Calculated properties

When Y3GaN4 (space group P3m1) (at 16 GPa) is calculated with HSE06@PBE, the calculated band-gap energy is 2.0 eV.
When hexagonal tantalum niobium vanadium nitride (TaNbVN₃) (space group P-6m2, #187) (P-6m2 ordering, 14% unlike pairs) is calculated with revPBE, the calculated band-gap energy is 0.0 eV.
We ran TPSS on CdZnGa4O8 (space group F-43m) and found that its calculated band-gap energy is 2.0 eV.
We ran vdW-DF on orthorhombic titanium tungsten oxide (TiWO₅) (space group Amm2, #38) (-1.2% (010) biaxial strain) and found that its calculated band-gap energy is 0.0 eV.
We ran r2SCANh on O3-NaCoO2 (space group R-3m) and found that its calculated band-gap energy is 3.2 eV.
We ran HSE06 on monoclinic MgTiO₃ (magnesium titanium trioxide) (space group C2/m, #12) and found that its calculated band-gap energy is 4.5 eV. Measurements on MgTiO3 (geikielite, R-3) find a band gap of 3.7 eV.
When alpha-copper indium selenide (+0.75% [100]/[001] shear strain) is calculated with r²SCAN (remark: doubtful: the gap is so narrow that the bands may be crossed or inverted), the calculated band-gap energy is 0.0 eV. Measurements on CuInSe2 (chalcopyrite, I-42d) find a band gap of 1.05 eV (p-type).
When orthorhombic silver copper oxide (AgCuO₄) (space group Imma, #74) (uniaxial strain ε = +1% along [010]) is calculated with PBE, the calculated band-gap energy is 0.0 eV.
We ran revPBE+D3(BJ) on tetragonal magnesium copper oxide (MgCuO₂) (space group P4mm, #99) (in the MgSnO₂ lattice) and found that its calculated band-gap energy is 0.0 eV.
When rhombohedral AlAs₂FeO₆ (space group R3m, #160) is calculated with PBE, the calculated band-gap energy is 0.9 eV.
We ran LAK on trigonal S₃SeZr₂ (space group P3m1, #156) and found that its calculated band-gap energy is 0.9 eV.
When monoclinic HfNNbO₃ (space group P2₁, #4) (-1.5% (001) biaxial strain) is calculated with HSE06, the calculated band-gap energy is 3.8 eV.
When orthorhombic Co₂CuO₂S₂ (space group Imma, #74) (uniaxial strain ε = +1% along [001]) is calculated with PBE+U, the calculated band-gap energy is 0.0 eV.
When cubic perovskite rubidium tribromoplumbate (2 GPa) is calculated with r²SCAN, the calculated band-gap energy is 1.7 eV.
We ran PBEsol on cubic YNiO₃ (yttrium nickelate) (space group Pm-3m, #221) (3 GPa) and found that its calculated band-gap energy is 0.0 eV.
When hexagonal WS₂ (tungsten(IV) sulfide) (space group P6₃/mmc, #194) (in the WSe₂ lattice) is calculated with HSE06, the calculated band-gap energy is 1.1 eV. Experimentally, unstrained WS2 (P63/mmc) has a band gap of 1.35 eV (indirect).
We ran r²SCAN on orthorhombic tantalum niobium nitride (TaNbN₂) (space group Amm2, #38) (Amm2 ordering, 42% unlike pairs) and found that its calculated band-gap energy is 0.0 eV.
We ran PBE0@PBE on Mo4SSe7 (space group Pm) (+2% uniaxial strain along [100]) and found that its calculated band-gap energy is 2.0 eV.
We ran HSE06@PBE on orthorhombic tungsten molybdenum selenide (W₃MoSe₈) (space group Pmm2, #25) (+3% (010) biaxial strain) and found that its calculated band-gap energy is 1.1 eV.
We ran HSE06 on hexagonal Al₂SSe (space group P-6m2, #187) (-0.75% (0001) biaxial strain) and found that its calculated band-gap energy is 1.9 eV.
When trigonal magnesium cadmium sulfide (MgCdS₂) (space group P3m1, #156) (in the MgCdSe₂ lattice) is calculated with HSE06@PBE, the calculated band-gap energy is 2.4 eV.
We ran rev-vdW-DF2 on orthorhombic ClITl₂ (space group Amm2, #38) and found that its calculated band-gap energy is 1.5 eV.
We ran SCAN on monoclinic manganese cobalt boride (MnCoB₂) (space group P2₁/m, #11) and found that its calculated band-gap energy is 0.0 eV.
When trigonal indium gallium arsenide (InGaAs₂) (space group P3m1, #156) (in the InGaSb₂ lattice) is calculated with r2SCANh (remark: doubtful: the k-mesh, or the interpolation on it, may be too coarse), the calculated band-gap energy is 0.2 eV. Experimentally, unstrained Ga0.5In0.5As (alloy, F-43m) has a band gap of 0.81 eV.
When HgTe (space group P3221) (+2% biaxial strain in the (0001) plane) is calculated with GW (G0W0@PBEsol), the calculated band-gap energy is 1.3 eV. In experiments on unstrained HgTe (F-43m), the band gap is 0 eV (a semimetal, at an unstated temperature).
We ran PBE0 on trigonal GeMnO₆Sr₂ (space group P-3m1, #164) (in the Sr₂PbMnO₆ lattice) and found that its calculated band-gap energy is 3.5 eV.
We ran PBE0 on monoclinic BaSrTi₂O₆ (BST 50/50) (space group Pm, #6) and found that its calculated band-gap energy is 4.4 eV. In the lab, Ba0.5Sr0.5TiO3 (alloy, Pm-3m) shows an optical gap of 3.2 eV (film, spin-coated at 8000 rpm on Si, annealed at 850 C, Tauc plot from reflectance).
When cubic Au-Sn compound AuSn (space group Pm-3m, #221) is calculated with r²SCAN, the calculated band-gap energy is 0.0 eV. In the lab, AuSn (B8_1, P63/mmc) shows a band gap of 0 eV (a metal, no gap).
We ran HSE06 on trigonal Hg₃Pb₃S₃Se₂Te (space group P31m, #157) and found that its calculated band-gap energy is 0.9 eV.
We ran LDA on orthorhombic O₄SiW (space group Cmmm, #65) (in the SiGeO₄ lattice) and found that its calculated band-gap energy is 0.0 eV.
When wurtzite ZnS (space group P63mc) (started as wurtzite) is calculated with PW91, the calculated band-gap energy is 2.0 eV. In experiments on it, the band gap is 3.91 eV (2H, 2 K, gap at Gamma).
When Mg3ZnO4 (space group P4/mmm) is calculated with revPBE, the calculated band-gap energy is 2.7 eV.